First-principles data

Crystal & Symmetry & expt. & Functional & Remark & Result \\
\hline
Pm$_2$MgSe$_4$ & Fd$\bar{3}$m & - & HSE & 4f levels left out & calculated minimum direct energy gap 1.87 eV; calculated E$_g$ (with SOC) 1.74 eV \\
ordered Mg$_{0.5}$Zn$_{0.5}$O & R$\bar{3}$m & Mg0.5Zn0.5O (alloy, P63mc): band gap = 4.5 eV (film) & HSE & - & calculated minimum direct energy gap 4.91 eV \\
Ba2ZnMoO6 & R-3m & - & r2SCAN+U & - & calculated minimum direct energy gap 2.73 eV \\
bismuth copper oxytelluride (BiCuOTe) & P4/nmm & - & r2SCANh & - & calculated minimum direct energy gap 0.82 eV; theoretical density 8.90 g/cm3; E$_{compound}$ − E$_{competing}$ phases 12 meV atom⁻¹ \\
Cu$_2$BeSnTe$_4$ & Pc & - & HSE & - & calculated minimum direct energy gap 0.98 eV; calculated E$_g$ (with SOC) 0.48 eV \\
Hg$_2$TeBr$_3$ & P2$_1$/c & band gap = 2.03 eV (optical absorption edge) & HSE & - & calculated minimum direct energy gap 2.74 eV \\
K$_2$Sn$_2$S$_3$ & I2$_1$3 & - & HSE & - & calculated minimum direct energy gap 1.61 eV \\
Sr2BeSi2O7 & P-421m & - & HSE & - & calculated minimum direct energy gap 7.00 eV \\
β-cristobalite silicon(IV) oxide & I$\bar{4}$2d & SiO2 (P42/mnm): optical gap = 8.75 eV (single crystal, 290 K, optical absorption threshold); SiO2 (hexagonal): density = 2650 kg/m³, or 2.65 g/cm³ (298 K) & HSE & - & calculated minimum direct energy gap 7.60 eV; theoretical density 2.16 g/cm3; E$_{compound}$ − E$_{competing}$ phases -376 meV atom⁻¹ \\
Sr$_2$Fe$_2$O$_5$ & Fmmm & Sr2Fe2O5 (Ima2): band gap = 2.0 eV (film, optical transmission edge) & r2SCAN+U & - & calculated minimum direct energy gap 2.28 eV \\
Rb2MoO4 & C2/m & - & HSE & - & calculated minimum direct energy gap 6.10 eV \\
mullite-type Bi$_2$Al$_4$O$_9$ & - & density = 6.12 g/cm³ & HSE & - & calculated minimum direct energy gap 4.19 eV; theoretical density 6.21 g/cm3; E$_{compound}$ − E$_{competing}$ phases -27 meV atom⁻¹ \\
Mg$_4$O(AsO$_4$)$_2$ & P2$_1$/c & - & HSE & - & calculated minimum direct energy gap 5.34 eV \\
CoSc$_3$O$_7$ & Amm2 & - & HSE & - & calculated minimum direct energy gap 1.28 eV \\
Ba$_8$V$_7$O$_{22}$ & C2/m & - & r2SCAN+U+rVV10 & - & calculated minimum direct energy gap 0.59 eV \\
ordered W$_{0.75}$Mo$_{0.25}$Se$_2$ & P$\bar{6}$m2 & - & HSE & - & calculated minimum direct energy gap 1.64 eV; calculated E$_g$ (with SOC) 1.34 eV \\
Sr$_2$FeCrAsO$_3$ & P4/nmm & - & HSE & - & calculated minimum direct energy gap 1.30 eV \\
Cs2Zn3S4 & Ibam & density = 4.22 g/cm³ (Cs2Mn3S4 type, directly measured density) & HSE & - & calculated minimum direct energy gap 3.89 eV; calculated E$_g$ (with SOC) 3.86 eV; theoretical density 4.15 g/cm3; E$_{compound}$ − E$_{competing}$ phases -31 meV atom⁻¹ \\
AlSiTe & R$\bar{3}$m & - & HSE & - & calculated minimum direct energy gap 1.94 eV; calculated E$_g$ (with SOC) 1.29 eV \\
LiPrW2O8 & P-1 & - & HSE & 4f levels left out & calculated minimum direct energy gap 5.10 eV; calculated E$_g$ (with SOC) 4.93 eV \\
Tb$_2$SeF$_4$ & R$\bar{3}$m & - & HSE & 4f levels left out & calculated minimum direct energy gap 4.33 eV; calculated E$_g$ (with SOC) 4.14 eV \\
TbAlGe2O7 & P21/c & - & HSE & 4f levels left out & calculated minimum direct energy gap 5.70 eV \\
Ga3O3(AsO4) & R3m & - & HSE & - & calculated minimum direct energy gap 4.78 eV; calculated E$_g$ (with SOC) 4.70 eV \\
Sc3BO6 & Cmc21 & - & HSE06+D3 & - & calculated minimum direct energy gap 5.68 eV; theoretical density 4.09 g/cm3; E$_{compound}$ − E$_{competing}$ phases 40 meV atom⁻¹ \\
Ba$_5$Al$_6$O$_{14}$ & Cmc2$_1$ & - & HSE & - & calculated minimum direct energy gap 5.58 eV; calculated E$_g$ (with SOC) 5.42 eV; theoretical density 4.65 g/cm3; E$_{compound}$ − E$_{competing}$ phases 71 meV atom⁻¹ \\
AlGeTe & R$\bar{3}$m & - & HSE & - & calculated minimum direct energy gap 1.28 eV \\
TbAgSe$_2$ & I4$_1$md & - & HSE & 4f levels left out & calculated minimum direct energy gap 2.44 eV; calculated E$_g$ (with SOC) 1.42 eV \\
Sr$_3$GeO & Pnma & - & HSE & - & calculated minimum direct energy gap 0.76 eV; calculated E$_g$ (with SOC) 0.71 eV; theoretical density 4.52 g/cm3; E$_{compound}$ − E$_{competing}$ phases -12 meV atom⁻¹ \\
BiIn(BO$_3$)$_2$ & C2 & - & HSE & - & calculated minimum direct energy gap 5.23 eV; calculated E$_g$ (with SOC) 4.65 eV; theoretical density 4.67 g/cm3; E$_{compound}$ − E$_{competing}$ phases 67 meV atom⁻¹ \\
ordered Sn$_{0.5}$Ge$_{0.5}$O$_2$ & P2$_1$/c & - & HSE & - & calculated minimum direct energy gap 3.05 eV \\
Al3BN4 & Cm & - & HSE & - & calculated minimum direct energy gap 5.31 eV \\
Na2MgGeO4 & Pc & - & HSE & - & calculated minimum direct energy gap 5.27 eV \\